Computed values

We ran LDA on CsCuSe (cesium copper selenide) (space group Cmcm) and found that its lowest zone-centre optic mode frequency (negative when imaginary) is 21.53 cm⁻¹.
When Y2ZrInO (yttrium zirconium indium oxide) (space group P4/mmm) is calculated with mBEEF, the computed energy gap is 0.00 eV.
We ran r²SCAN on HfNi2Si2 (space group I4/mmm) (at 10 GPa) and found that its lowest zone-centre optic mode frequency (negative when imaginary) is 155.9 cm⁻¹.
We ran r²SCAN on Zr2InAlC (zirconium indium aluminum carbide) (space group P4/mmm) and found that its volumetric mass density is 6.423 g/cm3, its mean nearest-neighbour (NN) spacing is 2.351 Å, its lattice parameter a is 4.641 Å, its length of lattice vector c is 4.037 Å and its mean bond length between the Zr site and its 2 nearest neighbours is 2.320 Å.
We ran r²SCAN on the Cs-Rb-Au-Bi compound CsRbAuBi (space group Ama2) (remark: doubtful) and found that its ε∞ (isotropic average) is 7.205 and its isotropically averaged refractive index n(λ → ∞) is 2.684.
We ran SevenNet-0 (machine-learned potential) on the Pt-Pd-Al compound Pt4Pd3Al (space group I4/mmm) and found that its Voigt–Reuss–Hill shear modulus is 40.31 GPa, its E_VRH is 111.7 GPa, its elastic modulus C11 is 198.1 GPa, its elastic modulus C12 is 155.7 GPa, its elastic modulus C13 is 148.0 GPa and its elastic modulus C33 is 176.8 GPa.
When FeS (iron(II) sulfide) (space group P63/mmc) is calculated with HSE06, the volume is 13.1 Å³/atom. As measured, FeS (P-62c) has a volume of 15.10 Å³/atom (diffraction).
We ran r²SCAN on Li2LaBiSeS3 (space group Pm) and found that its formation energy is -1.45 eV atom⁻¹.